crystal  space group  system  functional  remark  ΔHf [eV/atom]  observed
Au4 Ru1 Sc5  P4/mmm  -  LAK  doubtful: it includes the strain energy of another functional's geometry  -0.76  -
Ag2AuGa4  C2/m  -  optB88-vdW  doubtful: it includes the strain energy of another functional's geometry  -0.02  -
Zn3Al3Si2TaO14  P321  -  SCAN  doubtful: it includes the strain energy of another functional's geometry  -2.70  -
Au3 Sb1 Y4  I4/mmm  -  r2SCAN meta-GGA  -  -0.94  -
ordered CaAuAs0.5Sb0.5  P3m1  -  GGA-PBEsol  -  -0.83  -
Al2PbZrO6  R3  R3 order with 50% unlike pairs  GGA-PBEsol  -  -2.67  -
Cl1 Hg1 I1  P21/m  -  r2SCAN-L  doubtful: it includes the strain energy of another functional's geometry  -0.60  -
LiZn2SbSe4  I-42m  -  SCAN+rVV10  -  -0.61  -
Co2 Hf2 In1 Ir2 Pb1  P-4m2  -  PET-OMat-S (machine-learned potential)  -  -0.33  -
ordered TiSn0.5Si1.5C3  P1  -  optB88-vdW  doubtful: it includes the strain energy of another functional's geometry  0.40  -
Pd5AuP  P4/mmm  -  WC  -  -0.31  -
Hf1 O8 Si2 Sn1  I-4m2  -  SevenNet-l3i5+D3(BJ) (machine-learned potential)  -  -2.71  -
Al4 Co2 Mn1  R-3m  -  GGA-PBEsol  -  -0.44  -
Cu2 Ni1 Sn1  P4/nmm  -  GGA-PBEsol  -  -0.07  Cu2 Ni1 Sn1 (alloy, Fm-3m): formation enthalpy -56.39 kJ/mol (298 K, tin solution drop calorimetry)
I1 La1 O4 Y2  P4/mmm  -  MACE-MPA-0 (machine-learned potential)  -  -3.29  -
C7H6N4S  P-1  -  r2SCAN+D3(BJ)  -  0.08  -